Pb3O4 (red lead) in #55 by DFT (r2SCAN) → cell volume per atom 17.0 Å³/atom; vs measured: Pb3O4 (P42/mbc): volume 18.20 Å³/atom (293 K, diffraction)